DFT results

TiPBr, neutral P-on-Ti antisite in a sheet, 36-atom cell / HSE06 / theoretical largest spacing between adjacent energy levels near the Fermi level 1.118 eV / net spin magnetization integrated over the cell 1 Bohr magnetons / largest local spin magnetic moment μ_spin 0.127 Bohr magnetons
willemite-II Si3N4 (I-43d, cubic), neutral N_i, 28-atom simulation cell / B3LYP (remark: doubtful) / theoretical largest spacing between adjacent energy levels near the Fermi level 2.469 eV [experimental value: undoped Si3N4 (amorphous): band gap = 5.0 eV (298 K)]
monoclinic Sb4S3Te3 (Cm, monoclinic), neutral S_Te (site 2 of 3), 30-atom simulation cell / HSE06@PBE / theoretical largest spacing between adjacent energy levels near the Fermi level 0.430 eV / theoretical gap between the highest occupied and lowest unoccupied levels 0.430 eV
orthorhombic HgCdSSe (Pmm2, orthorhombic), neutral V_Se, 32-atom simulation cell / PBE / theoretical largest spacing between adjacent energy levels near the Fermi level 0.832 eV / theoretical gap between the highest occupied and lowest unoccupied levels 0.832 eV
trigonal Sn2TiSe6 (P-3m1, trigonal) / HSE06 / theoretical largest spacing between adjacent energy levels near the Fermi level 0.766 eV / theoretical gap between the highest occupied and lowest unoccupied levels 0.766 eV
monoclinic KICl2 (P21/c, monoclinic), neutral Cl_I (3-fold site), 32-atom simulation cell / LAK / theoretical largest spacing between adjacent energy levels near the Fermi level 2.424 eV / theoretical gap between the highest occupied and lowest unoccupied levels 2.424 eV
monoclinic GeSiO4 (P2/c, monoclinic), neutral V_Si, 24-atom simulation cell / HSE06 / theoretical largest spacing between adjacent energy levels near the Fermi level 2.820 eV / theoretical gap between the highest occupied and lowest unoccupied levels 0.389 eV / net spin magnetization integrated over the cell 4 Bohr magnetons / largest local spin magnetic moment μ_spin 0.666 Bohr magnetons
orthorhombic SiS2 (Ibam), neutral S-on-Si antisite, 36-atom cell / r²SCAN+D3(BJ) / theoretical largest spacing between adjacent energy levels near the Fermi level 2.256 eV / theoretical gap between the highest occupied and lowest unoccupied levels 2.256 eV
monoclinic H4MgZnO4 (C2/m, monoclinic), Cu_Mg, 1 in every 4 substituted / LDA+U (remark: doubtful) / theoretical largest spacing between adjacent energy levels near the Fermi level 1.931 eV
orthorhombic Zn3Mg2O5 (Imm2, orthorhombic) / LDA / theoretical largest spacing between adjacent energy levels near the Fermi level 1.280 eV / theoretical gap between the highest occupied and lowest unoccupied levels 1.280 eV [experimental value: Zn0.6Mg0.4O (alloy, wurtzite, P63mc): optical gap = 4.35 eV (film, 298 K, direct-gap plot, excitonic edge, barrier layer, optical transmittance)]
trigonal Ga4Se3S (P3m1, trigonal), neutral V_S, 32-atom simulation cell / HSE06 (remark: doubtful) / theoretical largest spacing between adjacent energy levels near the Fermi level 0.815 eV
orthorhombic KCl (Immm, orthorhombic), O_Cl, biaxial ε∥ = -1% on (110), doping level 1/16 / PBE0 (remark: doubtful) / theoretical largest spacing between adjacent energy levels near the Fermi level 4.332 eV [experimental value: undoped KCl (rocksalt, Fm-3m): band gap = 8.4 eV]
GaAlO3 (P1), neutral Al-on-Ga antisite (6-fold site), 30-atom cell / PBE / theoretical largest spacing between adjacent energy levels near the Fermi level 3.061 eV / theoretical gap between the highest occupied and lowest unoccupied levels 3.061 eV [experimental value: GaAlO3 (alloy, R-3c): band gap = 6.45 eV (film, XPS energy-loss onset)]
stishovite (SiO2), neutral O_i, 24-atom simulation cell / HSE03 / theoretical largest spacing between adjacent energy levels near the Fermi level 7.197 eV / theoretical gap between the highest occupied and lowest unoccupied levels 7.197 eV [experimental value: undoped SiO2 (P42/mnm): optical gap = 8.75 eV (single crystal, 290 K, optical absorption threshold)]
monoclinic AlGa5P3As3 (Pm, monoclinic) / PBE / theoretical largest spacing between adjacent energy levels near the Fermi level 0.957 eV / theoretical gap between the highest occupied and lowest unoccupied levels 0.957 eV
rhombohedral Ga4PAs3 (R3m, rhombohedral) / PW91 / theoretical largest spacing between adjacent energy levels near the Fermi level 0.685 eV / theoretical gap between the highest occupied and lowest unoccupied levels 0.685 eV [experimental value: Ga4PAs3 (alloy, F-43m): band gap = 1.72 eV (film, photoluminescence)]
trigonal Zn3Cd3S5Te (P3m1, trigonal) / PBE0 / theoretical largest spacing between adjacent energy levels near the Fermi level 1.780 eV / theoretical gap between the highest occupied and lowest unoccupied levels 1.780 eV
Ge9Si (Cm), Sb substituting for Ge (site 3 of 9), 1 in 27 / revPBE / theoretical largest spacing between adjacent energy levels near the Fermi level 0.306 eV / theoretical gap between the highest occupied and lowest unoccupied levels 0.000 eV
monoclinic Zn2GeSiN4 (Pc, monoclinic) / HSE06@PBE / theoretical largest spacing between adjacent energy levels near the Fermi level 4.114 eV / theoretical gap between the highest occupied and lowest unoccupied levels 4.114 eV
monoclinic NbTaO5 (Pm, monoclinic), Zr_Ta, 1 in every 4 substituted / PW91 / theoretical largest spacing between adjacent energy levels near the Fermi level 1.726 eV / theoretical gap between the highest occupied and lowest unoccupied levels 0.000 eV
In2Ga4SeS5, Cd substituting for Ga (site 1 of 4) in a sheet, 1 in 12 / HSE03 / theoretical largest spacing between adjacent energy levels near the Fermi level 1.443 eV / theoretical gap between the highest occupied and lowest unoccupied levels 0.763 eV / net spin magnetization integrated over the cell 1 Bohr magnetons / largest local spin magnetic moment μ_spin 0.183 Bohr magnetons
monoclinic Ga2Sc6CN7 (Cm, monoclinic), near pair / HSE06 (remark: doubtful: the cells may differ in a second way, such as a distortion that only some of them made, so their differences needn't come from the stated change) / theoretical largest spacing between adjacent energy levels near the Fermi level 1.058 eV / theoretical gap between the highest occupied and lowest unoccupied levels 1.058 eV
monoclinic Al3GaIn2N6 (Cm, monoclinic) / LDA / theoretical largest spacing between adjacent energy levels near the Fermi level 1.718 eV / theoretical gap between the highest occupied and lowest unoccupied levels 1.718 eV
AlF3 (Pm-3m), neutral Al vacancy, 32-atom cell / HSE06@PBE / theoretical largest spacing between adjacent energy levels near the Fermi level 8.643 eV / theoretical gap between the highest occupied and lowest unoccupied levels 0.652 eV / net spin magnetization integrated over the cell 3 Bohr magnetons / largest local spin magnetic moment μ_spin 0.332 Bohr magnetons [experimental value: undoped AlF3 (R-3c): band gap = 11.0 eV (approximate value)]
rhombohedral AlGa4P5 (R3m, rhombohedral), Si_P (site 1 of 5), doped with 6.67% silicon / LDA / theoretical largest spacing between adjacent energy levels near the Fermi level 0.991 eV / theoretical gap between the highest occupied and lowest unoccupied levels 0.000 eV
trigonal GaIn3Se3S (P3m1, trigonal), neutral S_Se (site 3 of 3), 32-atom simulation cell / r²SCAN+D4 / theoretical largest spacing between adjacent energy levels near the Fermi level 0.910 eV / theoretical gap between the highest occupied and lowest unoccupied levels 0.910 eV
orthorhombic MgCaAsBr (Pmm2, orthorhombic), Te_As, 1 in every 8 substituted / PW91 / theoretical largest spacing between adjacent energy levels near the Fermi level 0.983 eV / theoretical gap between the highest occupied and lowest unoccupied levels 0.000 eV
monoclinic SiGe5N8 (Pm, monoclinic), neutral V_N (site 8 of 8), 28-atom simulation cell / PBEsol (remark: doubtful) / theoretical largest spacing between adjacent energy levels near the Fermi level 0.674 eV
rhombohedral B2Al3P4As (R3m, rhombohedral), Ge_P (site 2 of 4), 1 in every 16 substituted / HSE06 / theoretical largest spacing between adjacent energy levels near the Fermi level 0.837 eV / theoretical gap between the highest occupied and lowest unoccupied levels 0.000 eV
monoclinic Zn3S2Se (Cm, monoclinic) / HSE06@PBE / theoretical largest spacing between adjacent energy levels near the Fermi level 2.657 eV / theoretical gap between the highest occupied and lowest unoccupied levels 2.657 eV
SnSi4C5 (R3m) / PBEsol / theoretical largest spacing between adjacent energy levels near the Fermi level 0.968 eV / theoretical gap between the highest occupied and lowest unoccupied levels 0.968 eV
1T-HfS2 (P-3m1, trigonal), ε_biaxial = +3%, strain plane (0001) / revPBE / theoretical largest spacing between adjacent energy levels near the Fermi level 1.080 eV / theoretical gap between the highest occupied and lowest unoccupied levels 1.080 eV [experimental value: HfS2 (P-3m1): band gap = 1.96 eV (n-type)]